Calculated properties

La3Mg3PtAu2 [P-62m] by r2SCAN meta-GGA → theoretical E$_{g}$^SOC 0.00 eV
rhombohedral Dy1 Li4 Sm3 Te8 [No. 166] by r2SCAN+rVV10 → density-of-states mass of conduction electrons 0.78 m0, 300 K effective density of conduction-band states N$_{C}$ 1.7e+19 per cm³, energy separation to the next conduction band 0.01 eV, effective mass (holes) 0.54 m0, m$_{dh}$* 1.2 m0, effective density of states at the valence band edge at 300 K 3.3e+19 per cm³
LuNiF6 [C2/m] by r2SCAN+U shifted to the HSE06 gap → long-wavelength refractive index 1.60, clamped-ion dielectric permittivity ε(∞) 2.54, 589 nm refractive index 1.65, static electronic birefringence 0.058, birefringence at a wavelength of 589 nm 0.055, Abbe value 11
orthorhombic Al1 Ge3 V12 [No. 47] by r2SCAN meta-GGA → net magnetization 0.0 μB per atom
tetragonal Pd14 Sc1 Te1 [No. 123] by r2SCAN meta-GGA → electron occupation of the 3d subshell per scandium atom 1.6, centre of gravity of the occupied Sc 3d states with respect to the Fermi energy -2.75 eV, electron occupation of the 4d subshell per palladium atom 9.3, centre of gravity of the occupied Pd 4d states with respect to the Fermi energy -2.54 eV, electron occupation of the 5s subshell per tellurium atom 1.7, centre of gravity of the occupied Te 5s states with respect to the Fermi energy -12.68 eV
tetragonal Ga1 La2 Si3 Zn4 [No. 115] by r2SCAN meta-GGA (remark: metallic, and in good metals electrons carry most of the heat) → bulk-to-shear modulus ratio 1.72, P-wave velocity V$_{P}$ 4.99 km/s, shear-wave speed c$_{s}$ 2.85 km/s, average sound velocity 3.17 km/s, θ$_{Debye}$ 354 K, minimal lattice thermal conductivity (k$_{min}$) 0.84 W m-1 K-1
triclinic Mn8 Sc3 Ta1 [No. 1] by r2SCAN meta-GGA → average Sc Bader charge 1.45 e, average Ta Bader charge 0.27 e, average Mn Bader charge -0.58 e
monoclinic Au1 Ge1 Sn1 Te3 [No. 11] by HSE06 hybrid DFT → theoretical E$_{g}$^SOC 0.00 eV
CoRh4CuGa2 [P4/mmm] by r2SCAN meta-GGA → net magnetization 0.5 μB per atom
orthorhombic Bi1 Co5 Zr12 [No. 71] by r2SCAN meta-GGA → Bi atomic magnetic moment μ(Bi) -0.04 μB
hexagonal B2 Co3 Tb1 [No. 191] by r2SCAN meta-GGA → NN Co–B separation 2.07 Å, NN Tb–B separation 2.91 Å
monoclinic Ge4 La3 Ni7 [No. 12] by r2SCAN meta-GGA → electron occupation of the 5d subshell per lanthanum atom 2.4, centre of gravity of the occupied La 5d states with respect to the Fermi energy -2.86 eV, electron occupation of the 4f subshell per lanthanum atom 0.2, centre of gravity of the occupied La 4f states with respect to the Fermi energy -1.76 eV, electron occupation of the 3d subshell per nickel atom 8.9, centre of gravity of the occupied Ni 3d states with respect to the Fermi energy -1.87 eV
Sr4Mg3In [P4/mmm] by r2SCAN meta-GGA → real dielectric function ε$_{1}$(633 nm) -5.2, ε″(633 nm) 13
tetragonal Bi1 Co1 La3 [No. 140] by r2SCAN+rVV10 → average La Bader charge 1.04 e, average Co Bader charge -1.37 e, average Bi Bader charge -1.76 e
cubic F6 Sb1 Sn1 [No. 225] by r2SCAN meta-GGA → average Bader volume per Sn atom 13.8 Å^3, average Bader volume per Sb atom 15.5 Å^3, average Bader volume per F atom 17.6 Å^3
tetragonal Ge2 Pr1 Ru2 [No. 139] by r2SCAN meta-GGA → electron occupation of the 4p subshell per germanium atom 2.7, centre of gravity of the occupied Ge 4p states with respect to the Fermi energy -3.35 eV
tetragonal In1 N1 Sc2 Zr1 [No. 123] by r2SCAN meta-GGA → abs. cross section per particle volume (small sphere in water, 400–700 nm) 12 μm²/μm³, abs. cross section per particle volume (small sphere in water, 700–1350 nm) 4.2 μm²/μm³
monoclinic F6 Mn2 Sr1 [No. 12] by r2SCAN+U → NN Mn–F separation 2.05 Å, NN Sr–F separation 2.44 Å
Al4VO7 [Cmcm] by r2SCAN+U → effective electron mass in the b direction 0.43 m0, electron mass parallel to the a-axis 0.49 m0, electron effective mass along [001] 0.52 m0
cubic Fe1 K4 Np3 O12 [No. 229] by r2SCAN meta-GGA → V/N 15 Å3/atom
monoclinic Ba3 Ga3 Zn2 [No. 12] by r2SCAN meta-GGA → abs. cross section per particle volume (small sphere in water, 400–700 nm) 26 μm²/μm³, abs. cross section per particle volume (small sphere in water, 700–1350 nm) 6.3 μm²/μm³
Ca2GaSn2 [C2/m] by r2SCAN meta-GGA → C$_{11}$ 65.0 GPa, C$_{12}$ 36.7 GPa, C$_{13}$ 18.8 GPa, C$_{22}$ 66.6 GPa, C$_{23}$ 33.5 GPa, C$_{33}$ 88.9 GPa
tetragonal Ir4 Ta3 Zn1 [No. 123] by r2SCAN meta-GGA → partial DOS of Ta 5d states at E$_{F}$ per eV and Ta atom 1.08, partial DOS of Ir 5d states at E$_{F}$ per eV and Ir atom 0.46, partial DOS of Zn 3d states at E$_{F}$ per eV and Zn atom 0.016
β-MnO$_{2}$ by HSE06 hybrid DFT → max. abs. magnetic moment per Mn atom (within atomic spheres) 2.56 μB [expt.: ordered moment 2.34 μB (rutile, for Mn, neutron scattering)]